Li2Ga (Cmcm): theory against experiment

Formation energy: calculated: r2SCAN+rVV10 -0.313 eV/atom; PBEsol+D3(BJ) -0.346 eV/atom; the RPA on formation and cohesion (on PBEsol's orbitals) -0.3 eV/atom; PET-OMAD-S (machine-learned potential) -0.306 eV/atom; SevenNet-0 (machine-learned potential) -0.296 eV/atom; r2SCAN -0.323 eV/atom; PBE -0.305 eV/atom; LDA -0.348 eV/atom; OFR2 -0.307 eV/atom; PBEsol -0.309 eV/atom; HSE06 -0.319 eV/atom | measured: -73.8 kJ/mol, or -0.255 eV per atom (formation enthalpy, by direct reaction calorimetry)
Volume: calculated: PBE 15.51 Å³/atom; r2SCAN+SOC 15.25 Å³/atom; PET-MAD-S 1.6 (machine-learned potential) 15.34 Å³/atom; OFR2 14.87 Å³/atom; PBEsol 14.96 Å³/atom; PET-OMAD-S (machine-learned potential) 14.96 Å³/atom; SevenNet-0 (machine-learned potential) 15.5 Å³/atom; LDA 14.24 Å³/atom; PET-OMat-S (machine-learned potential) 15.53 Å³/atom; r2SCAN 15.26 Å³/atom; HSE06 15.37 Å³/atom; r2SCAN+rVV10 15.12 Å³/atom; PBEsol+D3(BJ) 14.23 Å³/atom | measured: 15.83 Å³/atom (diffraction)